Simulation summary

When SbO2F (space group Cc) is calculated with HSE06+D3(BJ), the wavenumber of the lowest-lying optical phonon at the Brillouin zone centre (negative if imaginary) is 175.1 1/cm.
When Ru4NiRh3P4 (space group P-43m) is calculated with HSEsol (remark: doubtful), the electronic DOS in a window of about ±0.4 eV centered on the Fermi energy is 0.461 states/eV per atom.
When PtAgBi2 (space group P-3m1) is calculated with r2SCAN, the a is 4.455 Å, the unit-cell edge length c is 5.716 Å, the D_calc is 12.18 g/cm³, the mean NN distance is 2.851 Å and the Pt–neighbour distance averaged over the 8 closest atoms is 2.851 Å.
When Cs2SrZnBr6 (space group Fm-3m) is calculated with AM05+U (remark: without LO-TO splitting), the highest-frequency Γ mode without LO–TO splitting is 169 1/cm.
We ran PBEsol on BaMgTe2 (space group Cmcm) and found that its hole effective mass (harmonic mean over directions) is 0.421 m_e.
We ran r2SCAN on AlGaTe5 (space group I-4) and found that its direction-averaged optical dielectric constant is 11.11 and its long-wavelength index of refraction (isotropic average) is 3.334.
Experiment gives BeSe (F-43m) a highest zone-centre phonon of 501 cm⁻¹ (film, Raman scattering). We ran PBEsol+D3(BJ) on zinc-blende BeSe (space group F-43m) (at a pressure of 20 GPa) (remark: without LO-TO splitting) and found that its highest-frequency Γ mode without LO–TO splitting is 662 1/cm.
We ran SevenNet-0 (machine-learned potential) on InGa3P3Sb (space group P3m1) (remark: without LO-TO splitting) and found that its highest-frequency Γ mode without LO–TO splitting is 333 1/cm.